Computed values

Q: What does LAK give for Hg₄As₃P₅ (P1) (remark: doubtful: it includes the strain energy of another functional's geometry)?
A: The heat of formation is 0.18 eV/atom.

Task: estimate the HSE06 result for Fr₂AsOF₅ (I4mm) (under uniaxial strain of -1.6% in the [110] direction).
Answer: cell parameter a 6.419 Å, lattice parameter c 9.845 Å, mass density 5.175 g cm⁻³, avg. NN distance r_NN 2.097 Å, shortest O–X distance (X in the first shell) 1.655 Å and longest O bond length in the first coordination shell 1.655 Å

Q: What does PET-OMAD-S (machine-learned potential) give for YAgS2 (C2/m) (remark: without LO-TO splitting)?
A: The ω_max(Γ) is 311 cm^-1.

Task: estimate the HSE06 result for Cd₂Zn₃Se₅ (I4̄m2) (ε_biax = +3.6% in the (001) plane).
Answer: theoretical VBM–CBM gap 1.71 eV

Q: What does PBEsol give for MoSi (P213)?
A: The N(E) within ~0.2 eV of E_F is 0.673 states/eV per atom, the shear modulus (VRH average) is 124.1 GPa, the Hill Young's modulus E_H is 315.2 GPa, the elastic constant C11 is 400.0 GPa, the elastic constant C12 is 142.8 GPa and the elastic constant C44 is 121.2 GPa.

Q: What does HSE03 give for InTe (Fm-3m) (+2% uniaxial strain along [110], other dimensions held)?
A: The N(E) within ~0.2 eV of E_F is 0.466 states/eV per atom and the ⟨v_F⟩ is 9.825 10⁵ m/s.

Task: estimate the LDA result for K2Sb2TeSe3 (P1) (on the lattice of Rb2Sb2TeSe3) (remark: doubtful).
Answer: harmonic mean of the directional hole effective masses 1.976 m_0

Q: What does r²SCAN give for α-cristobalite germanium oxide (ε_biax = +2.4% in the (100) plane)?
A: The volume per atom is 15.3 Å^3/atom.
Measurements on unstrained GeO2 (P42/mnm) find a volume of 9.21 Å³/atom (diffraction).